{"formula": "Li2TaNbO6", "sg": "R3", "case": "neutral Nb vacancy, 40-atom cell", "xc": "DFT-PBE", "mean outward NN displacement Δr around the defect [Å]": 0.312, "max. displacement of host atoms [Å]": 0.586}
{"formula": "rhombohedral ordered Sc0.75Al0.25N", "sg": "R-3m, #166", "case": "(11-20) facet, 6.3 Å slab", "xc": "MACE-MPA-0 (machine-learned potential)", "surface energy [J/m2]": 2.12}
{"formula": "tetragonal ordered Hf0.5Ti0.5N", "sg": "P4/mmm, #123", "case": "(110) facet, 6.5 Å slab", "xc": "DFT-PBEsol", "work function φ [eV]": 2.43}
{"formula": "GaAlO3", "sg": "R3c", "case": "(11-20) surface, 7.4 Å film", "xc": "PBEsol+D3", "theoretical Eg (direct) [eV]": 2.088, "lab value": "GaAlO3 (alloy, R-3c): band gap 6.45 eV (film, XPS energy-loss onset)"}
{"formula": "Cu2O", "sg": "Pn-3m", "case": "(111) surface, 12.2 Å film", "xc": "DFT-PBEsol", "theoretical Eg (direct) [eV]": 0.492, "lab value": "bulk Cu2O (Pn-3m): band gap 2.17 eV (0 K)"}
{"formula": "rhombohedral TaHfC2", "sg": "R-3m, #166", "case": "neutral interstitial H, 28-atom host supercell", "xc": "DFT-r2SCAN", "density of states N(E) averaged over approximately EF ± 0.4 eV [states/eV per atom]": 0.249}
{"formula": "trigonal Cd3Se2Te", "sg": "P3m1, #156", "case": "S incorporated on the Se sublattice (site 1 of 2), site fraction 1/18", "xc": "MACE-MPA-0+D3(BJ) (machine-learned potential)", "substitutional energy [eV]": -0.09}
{"formula": "KNaTiO3", "sg": "C2/c", "xc": "AM05", "E_form [eV/atom]": -2.53}
{"formula": "trigonal Ge2Si", "sg": "P3m1, #156", "case": "Al incorporated on the Si sublattice (site 1 of 2), biaxial ε∥ = +4.5% in (0001) ({111} in cubic indices), 1/8 substitution", "xc": "DFT (LDA)", "remark": "doubtful: it includes the strain energy of another functional's geometry", "substitutional energy [eV]": 0.23}
{"formula": "beta-LiAsSe2", "case": "(010) facet, 8.1 Å slab", "xc": "PBE0@PBE", "ionization potential (IP) [eV]": 6.02}
{"formula": "rhombohedral ordered Ga0.5Al0.5P0.5Sb0.5", "sg": "R3m, #160", "case": "Mg incorporated on the Al sublattice, site fraction 1/7", "xc": "DFT (LDA)", "remark": "doubtful: it includes the strain energy of another functional's geometry", "substitutional energy [eV]": -0.30}
{"formula": "CuBiO3", "sg": "R-3c", "xc": "DFT-PBEsol", "theoretical E_gap [eV]": 0.00}